Simulation summary

ZrSi₃O₈ [Immm] by SevenNet-0 (machine-learned potential) -> volume 9 Å³/atom
PbSiN2 [P-6m2] by LDA (VWN) -> computed band gap 0.0 eV
cotunnite-type lead fluoride, +1% biaxial strain in (010), no Poisson relaxation by GGA-PBEsol -> mean distance to the nearest neighbour 2.419 Å, shortest distance from Pb to its first shell of neighbours 2.401 Å, longest distance from Pb to its first shell of neighbours 2.637 Å
MgZnSn₂O₆ [R3] by MACE-MPA-0 (machine-learned potential) -> volume 12 Å³/atom
1T-tantalum diselenide, -2.25% biaxial strain in (0001), no Poisson relaxation by r2SCAN+rVV10 -> lowest optical phonon at the zone centre (negative if imaginary) 155.0 cm⁻¹
lanthanum aluminate [I4/mcm], [001] axis strained uniaxially by -3% by GGA-PBE -> energy relative to the unstrained cell 8.408 meV/atom, uniaxial stress, positive in tension -8.109 GPa
sinoite (disilicon dinitride oxide), +2.4% biaxial strain in (001), no Poisson relaxation by HSE06@PBE -> computed band gap 6.1 eV
zinc-blende CdSe [F-43m] by r²SCAN -> shear modulus (Hill average) 15.34 GPa, Young's modulus (Hill average) 41.93 GPa, elastic constant C11 63.77 GPa, elastic constant C12 46.70 GPa, elastic constant C44 22.71 GPa; vs expt.: CdSe (F-43m): Young's modulus = 53 GPa (film, on GaSb (211)B substrate, nanoindentation); CdSe (P63mc): shear modulus = 15 GPa (polycrystal, 298 K)
InGa₃Al₂Sb₆ [Cm], [010] axis strained uniaxially by -2.4% by HSE06@PBE -> computed band gap 0.8 eV
Ta₂MoSi₆ [C222] by PET-OMAD-S (machine-learned potential) -> energy of formation -0.6 eV/atom
NaHSn₂O₅ [Cm] by GGA-PBE -> energy of formation -1.4 eV/atom
ScInGa₂O₆ [P3̄m1], under biaxial strain of -2% in the (101̄0) plane by GGA-PBEsol -> lattice constant c 11.64 Å, density 5.933 g/cm³, mean distance to the nearest neighbour 1.961 Å, shortest distance from In to its first shell of neighbours 2.166 Å, longest distance from In to its first shell of neighbours 2.196 Å, strain normal to the (10-10) plane 2.069 %
NiCu₂ [Fm3̄m] by GGA-PBEsol -> density 7.886 g/cm³, mean distance to the nearest neighbour 2.333 Å, lattice constant a 5.389 Å, mean distance from the Cu site to its 4 nearest neighbours 2.333 Å
B1 lithium hydride, [111] axis strained uniaxially by -0.8% by GGA-PBEsol -> volume 8 Å³/atom; vs expt.: unstrained LiH (Fm-3m): volume = 8.45 Å³/atom (diffraction)
ReSTe [F4̄3m] by revPBE (remark: doubtful: the gap is so narrow that the bands may be crossed or inverted) -> computed band gap 0.1 eV
colquiriite-type LiCaCrF₆ by r²SCAN -> net moment 0.3 μB/atom
BeZnO₂ [P3m1], under biaxial strain of -0.75% in the (0001) plane by PET-MAD-S 1.6 (machine-learned potential) -> volume 9 Å³/atom
NaNO2 [Imm2], +0.8% uniaxial strain along [001] by GGA-PBEsol -> lowest optical phonon at the zone centre (negative if imaginary) 128.6 cm⁻¹, mean electronic relative permittivity 2.276, long-wavelength refractive index (mean over directions) 1.509; vs expt.: unstrained NaNO2 (Imm2): refractive index = 1.4125 (single crystal, along c, minimum deviation)
Pb₂CuTeO₆ [I4/m], under biaxial strain of +1% in the (001) plane by HSE06 -> computed band gap 2.7 eV
TiSnS2Se2 [P2/m] by PBE+D3(BJ) -> density 4.902 g/cm³, mean distance to the nearest neighbour 2.526 Å, lattice constant a 5.707 Å, lattice constant b 3.573 Å, lattice constant c 6.460 Å, β of the conventional cell 91.73 °
Hf₄Co₇Ge₆ [Im3̄m], P = 2.5 GPa by GGA-PBE (remark: doubtful: the average over energy may be far from the value at the Fermi level itself, and can even change the other way) -> density of states within about 0.4 eV of the Fermi level 0.435 states/eV per atom
HfTiVN₃ [I4mm], +1% biaxial strain in (001), no Poisson relaxation by MACE-MPA-0 (machine-learned potential) -> energy relative to the unstrained cell 3.974 meV/atom, mean in-plane stress, positive in tension 6.020 GPa
SnCdSe₂ [P4/mmm] by r²SCAN (remark: doubtful) -> mean Fermi velocity 7.119 10⁵ m/s
Ga₇As₆Sb [I4̄m2] by LDA -> energy of formation -0.3 eV/atom
HfNbN₂ [P6̄m2], uniaxial [112̄0] strain of +2%, laterally clamped by SevenNet-0 (machine-learned potential) (remark: without LO-TO splitting) -> top optical phonon 572 cm-1
titanium dioxide [C222₁] by r²SCAN (remark: without LO-TO splitting) -> top optical phonon 1017 cm-1; vs expt.: TiO2 (rutile, P42/mnm): highest zone-centre phonon = 826 cm⁻¹ (B2g, highest Raman-active mode)
strontium titanate [P6₃/mmc], +3.6% biaxial strain in (0001), no Poisson relaxation by rigid-ion Morse (force field) -> energy relative to the unstrained cell 31.98 meV/atom, mean in-plane stress, positive in tension 10.41 GPa
hcp ruthenium by GGA-PBEsol -> bulk modulus 346 GPa; vs expt.: bulk modulus = 316 GPa
Pb₂SiC [Pmm2] by r²SCAN -> density of states within about 0.2 eV of the Fermi level 0.303 states/eV per atom, mean Fermi velocity 8.643 10⁵ m/s
TiSnS₄, free-standing 2D crystal, biaxially strained in plane by -1.5% by GGA-PBE -> mean distance to the nearest neighbour 2.474 Å, height between the outermost atoms 2.949 Å, shortest distance from S to its first shell of neighbours 2.445 Å, longest distance from S to its first shell of neighbours 2.608 Å
ZnSnO₂ [P4/nmm] by PBEsol+D3(BJ) -> computed smallest direct gap 1.423 eV
defect chalcopyrite cadmium thioaluminate [I4̄], under biaxial strain of +2% in the (110) plane by revPBE -> energy relative to the unstrained cell 4.605 meV/atom, mean in-plane stress, positive in tension 1.516 GPa